Computed values

As measured, GaS (P63/mmc) has a formation enthalpy of -210 kJ/mol, or -1.088 eV/atom (298 K). We ran r²SCAN+rVV10 on the gallium sulfide GaS (R-3m) and found that its E<sub>form</sub> is -0.77 eV atom⁻¹.